- Ta5TiC2N4 [Cm]: PBE mass density 12.23 g/cm^3, mean nearest-neighbour distance 2.088 angstrom, lattice parameter a 10.45 angstrom, unit-cell edge length b 5.872 angstrom, c 5.236 angstrom, conventional-cell β 119.2 degrees
- Ti3WGe8 [Amm2]: r2SCAN mass density 7.747 g/cm^3, mean nearest-neighbour distance 2.581 angstrom, lattice parameter a 7.204 angstrom, unit-cell edge length b 3.633 angstrom, c 14.88 angstrom, mean Ge-site bond distance (CN = 12) 2.920 angstrom
- Sr3O2Se [I4/mmm]: PBEsol mass density 4.696 g/cm^3, mean nearest-neighbour distance 2.547 angstrom, lattice parameter a 4.011 angstrom, c 16.43 angstrom, average distance from the Sr site to the atoms in its nearest-neighbour shell 2.732 angstrom
- B4NPSb2 [R3m]: PBEsol mass density 5.123 g/cm^3, mean nearest-neighbour distance 1.926 angstrom, lattice parameter a 3.373 angstrom, c 32.75 angstrom, average distance from the B site to the atoms in its nearest-neighbour shell 2.039 angstrom
- Al3NAs2 [P3m1]: r2SCAN mass density 3.697 g/cm^3, mean nearest-neighbour distance 2.174 angstrom, lattice parameter a 3.715 angstrom, c 9.197 angstrom, mean As-site bond distance (CN = 4) 2.377 angstrom
- SiAl2 [P-3m1]: PBEsol mass density 2.927 g/cm^3, mean nearest-neighbour distance 2.724 angstrom, lattice parameter a 2.840 angstrom, c 13.33 angstrom, mean Si-site bond distance (CN = 12) 2.753 angstrom
- Cu [Cmcm]: r2SCAN mass density 8.757 g/cm^3, mean nearest-neighbour distance 2.441 angstrom, lattice parameter a 2.441 angstrom, unit-cell edge length b 7.952 angstrom, c 2.483 angstrom, shortest Cu–X distance (X any atom) 2.441 angstrom; vs lab value: Cu (Fm-3m): density = 8900 kg/m³, or 8.9 g/cm³ (300 K)
- pyrite-type PtSb2: LDA mass density 11.00 g/cm^3, mean nearest-neighbour distance 2.661 angstrom, lattice parameter a 6.421 angstrom, mean Pt-site bond distance (CN = 6) 2.661 angstrom; vs lab value: density = 10.964 g/cm³ (300 K), a = 6.44 Å
- Al4Te2SeS [P3m1]: PBE+D3(BJ) mass density 3.705 g/cm^3, mean nearest-neighbour distance 2.517 angstrom, lattice parameter a 3.859 angstrom, c 16.48 angstrom, mean Al-site bond distance (CN = 4) 2.540 angstrom
- CdSn2Se2Te [C2], C2 configuration, 50% heteroatomic pairs: PBEsol mass density 6.617 g/cm^3, mean nearest-neighbour distance 2.903 angstrom, lattice parameter a 7.342 angstrom, unit-cell edge length b 12.60 angstrom, c 7.326 angstrom, conventional-cell β 109.7 degrees
- Ti4S2Se3Te3 [P3m1]: r2SCAN+rVV10 mass density 5.131 g/cm^3, mean nearest-neighbour distance 2.599 angstrom, lattice parameter a 3.536 angstrom, c 26.17 angstrom, mean Ti-site bond distance (CN = 6) 2.622 angstrom
- Ba2NCl [R-3m]: PBE mass density 4.720 g/cm^3, mean nearest-neighbour distance 2.950 angstrom, lattice parameter a 4.141 angstrom, c 23.03 angstrom, mean Ba-site bond distance (CN = 3) 2.815 angstrom
- VSiC2 [P63mc]: PBE mass density 3.849 g/cm^3, mean nearest-neighbour distance 1.915 angstrom, lattice parameter a 3.121 angstrom, c 10.54 angstrom, mean V-site bond distance (CN = 4) 1.968 angstrom
- rock-salt KCl [Fm-3m], -3.6% biaxial strain in the (001) plane: PBE mass density 2.023 g/cm^3, mean nearest-neighbour distance 3.076 angstrom, minimum distance from K to its nearest neighbors 3.076 angstrom, largest K–ligand distance in the first coordination shell 3.233 angstrom, out-of-plane strain normal to (001) 1.307 %; vs lab value: unstrained KCl (sylvine, Fm-3m): density = 1984 kg/m³
- ScTiCo4 [F-43m]: PBEsol mass density 7.452 g/cm^3, mean nearest-neighbour distance 2.482 angstrom, lattice parameter a 6.641 angstrom, mean Ti-site bond distance (CN = 16) 2.784 angstrom
- LiAsSe2 [C2/m], P-1 before relaxation: PBEsol mass density 4.847 g/cm^3, mean nearest-neighbour distance 2.493 angstrom, lattice parameter a 7.697 angstrom, unit-cell edge length b 7.680 angstrom, c 5.568 angstrom, conventional-cell β 93.24 degrees
- BaK2S2 [P-3m1]: PBEsol mass density 2.932 g/cm^3, mean nearest-neighbour distance 3.075 angstrom, lattice parameter a 4.805 angstrom, c 7.919 angstrom, mean K-site bond distance (CN = 4) 3.102 angstrom
- Sn2STe [R-3m]: PBEsol mass density 6.077 g/cm^3, mean nearest-neighbour distance 2.954 angstrom, lattice parameter a 4.265 angstrom, c 20.66 angstrom, mean Sn-site bond distance (CN = 6) 3.009 angstrom
- epsilon-FeSi-type NiSi, +2% axial strain in the [001] direction: PBEsol mass density 6.438 g/cm^3, mean nearest-neighbour distance 2.345 angstrom, minimum distance from Si to its nearest neighbors 2.345 angstrom, largest Si–ligand distance in the first coordination shell 2.443 angstrom, average lateral strain -0.818 %; vs lab value: unstrained NiSi (orthorhombic, Pnma): density = 5.97 g/cm³ (calculated from X-ray lattice constants)
- LiAuF2 [P4/mmm]: PBE mass density 5.790 g/cm^3, mean nearest-neighbour distance 2.049 angstrom, lattice parameter a 4.115 angstrom, c 4.098 angstrom, mean Au-site bond distance (CN = 6) 2.623 angstrom
- ZnS [P63/mmc]: PBEsol mass density 3.556 g/cm^3, mean nearest-neighbour distance 2.237 angstrom, lattice parameter a 3.849 angstrom, c 21.28 angstrom, average distance from the Zn site to the atoms in its nearest-neighbour shell 2.358 angstrom; vs lab value: ZnS (phase not stated): density = 4.079 g/cm³ (300 K)
- TiAlN2 [P3m1]: PBEsol mass density 3.812 g/cm^3, mean nearest-neighbour distance 1.922 angstrom, lattice parameter a 3.166 angstrom, c 10.32 angstrom, mean Ti-site bond distance (CN = 4) 1.969 angstrom
- CsCl-type MgPd [Pm-3m], +3% uniaxial strain along [001]: r2SCAN mass density 6.962 g/cm^3, mean nearest-neighbour distance 2.727 angstrom, minimum distance from Pd to its nearest neighbors 2.727 angstrom, largest Pd–ligand distance in the first coordination shell 2.727 angstrom, average lateral strain -1.800 %
- Hf5S6Se4 [P-3m1], P-3m1 order with 20% unlike pairs: PBE+D3(BJ) mass density 6.862 g/cm^3, mean nearest-neighbour distance 2.584 angstrom, lattice parameter a 3.650 angstrom, c 29.38 angstrom